Calculated properties

## AlGaNAs in P3m1
GGA-PBEsol results
unit-cell parameter a: 3.565 angstrom
c: 5.991 angstrom
density ρ: 4.675 g/cm3
mean NN distance: 2.060 angstrom
closest atom–atom distance: 1.881 angstrom

## FePt2Ni2 in R-3m
EAM (force field) results
softest optical mode frequency at q = 0 (negative if unstable): 56.31 cm^-1

## ordered Na0.5Li1.5S in Fd-3m, neutral native S interstitial, 24-atom cell, μi = μi(pure element)
r²SCAN results
defect formation energy: 2.80 eV

## Al2NiPt in I4/mmm
GGA-PBEsol results
second-order elastic constant C33: 183.6 GPa
second-order elastic constant C44: 99.25 GPa
Poisson's ratio (Voigt–Reuss–Hill average): 0.376
speed of sound (longitudinal, polycrystalline): 5.002 km/s
polycrystalline shear wave velocity: 2.232 km/s
ΘD (elastic): 317.4 K

## AgP2BiSe6 in R-3, sheet, 4 monolayers
HSE06@PBE results
calculated Eg (direct): 2.157 eV
expt.: AgP2BiSe6 (R-3): smallest direct gap = 1.67 eV (at 20 K, by thermoreflectance, on a thin flake)

## AlN in Fm-3m, (110) surface, 4.3 Å film
BLYP results
calculated band-gap energy: 0.00 eV
expt.: bulk AlN (phase not stated): band gap = 6.2 eV (298 K, second group's measurement, ±0.1 eV, optical absorption)

## hexagonal La2O3 in P-3m1, (11-20) surface, 7.8 Å film
GGA-PBE results
ionization potential: 3.93 eV

## Cr3V3Si2 in R32
r²SCAN results
density of states within about 0.4 eV of the Fermi energy: 0.538 states/eV per atom
E_mix (ref. V3Si and Cr3Si, both Pm-3n): -57.15 meV atom⁻¹

## molybdenum (Mo), (001) film, thickness ≈ 8 Å, Ta substituted for the outermost Mo
r²SCAN results
density of states within about 0.2 eV of the Fermi energy: 1.078 states/eV per atom

## HfZrAl in Ima2, neutral Hf-on-Zr antisite, 24-atom cell, from the pure elements
LDA results
defect formation energy: 0.10 eV

## In5GaTe3Se3, sheet
HSE06@PBE results
remark: doubtful
ionization potential: 5.95 eV

## ordered Sn0.25Si0.25Ge0.5 in R3m, B substituting for Si, dopant: B, 25%
LDA results
density of states within about 0.4 eV of the Fermi energy: 0.154 states/eV per atom

## alpha-caesium perrhenate, (001) surface, film thickness 14.7 Å
GGA-PBEsol results
γ_surf: 0.12 J m⁻²

## ZnCdSiS4 in Imma
PET-MAD-S 1.6+D3(BJ) (machine-learned potential) results
E_f: -0.73 eV/atom

## ordered In0.25Ga0.75S, sheet
MS2 results
remark: doubtful
electron affinity χ: 4.00 eV

## ordered Sb2Se0.5Te2.5, neutral Se-on-Sb antisite defect (next to 1 Se and 5 Te) in a sheet, simulation box of 20 atoms
r²SCAN results
electron work function: 5.11 eV